Calculated properties

BaO8Cl2 (space group Fddd), neutral vacancy on the oxygen sublattice (2-fold site), 44-atom cell, μ_i = μ_i(pure element) by r²SCAN -> defect formation energy 0.32 eV
Heusler TaCo2Al by r2SCAN+rVV10 -> density of states within about 0.4 eV of the Fermi level 0.218 states/eV per atom, spin polarisation near the Fermi level 97.48 %, largest spin moment on one atom 1.163 μB [observed: ordered moment 0.75 μB (for Co)]
La3YO6 (space group Cm) by HSE (remark: doubtful) -> hole mass (harmonic mean over directions) 2.072 m_e
Ti5CN4 (space group I4/mmm) by GGA-PBEsol -> energy of formation -1.74 eV per atom
KAgSe (space group P4/nmm), neutral Ag vacancy, 24-atom cell, from the pure elements by r2SCAN+D3(BJ)-ATM -> defect formation energy 0.77 eV
TiVO4 (space group Pmma) by r2SCAN+rVV10 -> net moment 0.17 μB per atom
YAlO3 (space group Pnma), (001) surface, 7.7 Å film by GGA-PBEsol -> electron affinity 2.80 eV
PrSF (space group P4/nmm), oxygen atom occupying a fluorine lattice site, 12.5% O-doped by GGA-PBEsol -> net spin moment of the cell 15 μB, largest spin moment on one atom 1.848 μB
Sr2CuO2ClI (space group I4mm), (100) surface, 4.0 Å slab by GGA-PBEsol -> work function 5.24 eV
NbAu2 (space group P6/mmm), zirconium atom occupying a niobium lattice site, 1-in-9 replacement by LDA -> density of states within about 0.4 eV of the Fermi level 0.359 states/eV per atom
Ru3ZnSi2 (space group P4/mmm), (110) surface, 8.2 Å film by PET-MAD-S 1.6 (machine-learned potential) -> surface energy 2.12 J/m²
MnFe4B2P (space group Fmmm), tellurium atom occupying a phosphorus lattice site, 1-in-4 replacement by r²SCAN -> density of states within about 0.4 eV of the Fermi level 0.530 states/eV per atom, spin polarisation near the Fermi level -21.99 %, net spin moment of the cell 44.42 μB, largest spin moment on one atom 2.865 μB